Calculated properties

## TaCs2Cl6 [Fm-3m]
DFT-PBE results
average volume per atom: 33.3 Å³ per atom
experiment: volume 30.10 Å³/atom (200 K, diffraction)

## InAlPAs [Pmn21]
DFT-r2SCAN results
average volume per atom: 24.2 Å³ per atom

## θ-aluminium oxide [C2/m]
SevenNet-0 (machine-learned potential) results
average volume per atom: 9.6 Å³ per atom
experiment: volume 9.37 Å³/atom (diffraction)

## NbPS [Immm]
CHGNet 0.3.0 (machine-learned potential) results
average volume per atom: 16.5 Å³ per atom
experiment: volume 16.08 Å³/atom (diffraction)

## FeB-type NiY [Pnma]
CHGNet 0.3.0 (machine-learned potential) results
average volume per atom: 20.2 Å³ per atom
experiment: volume 20.34 Å³/atom (diffraction)

## ZrHfSiGeO8 [I-4m2]
MACE-MPA-0 (machine-learned potential) results
average volume per atom: 11.6 Å³ per atom

## CdSbS2Cl [Pnma]
DFT (LDA) results
average volume per atom: 22.3 Å³ per atom
experiment: volume 23.80 Å³/atom (293 K, diffraction)

## cobalt metal (Co) [Fm-3m]
SevenNet-0 (machine-learned potential) results
average volume per atom: 10.9 Å³ per atom
experiment: volume 11.13 Å³/atom (diffraction)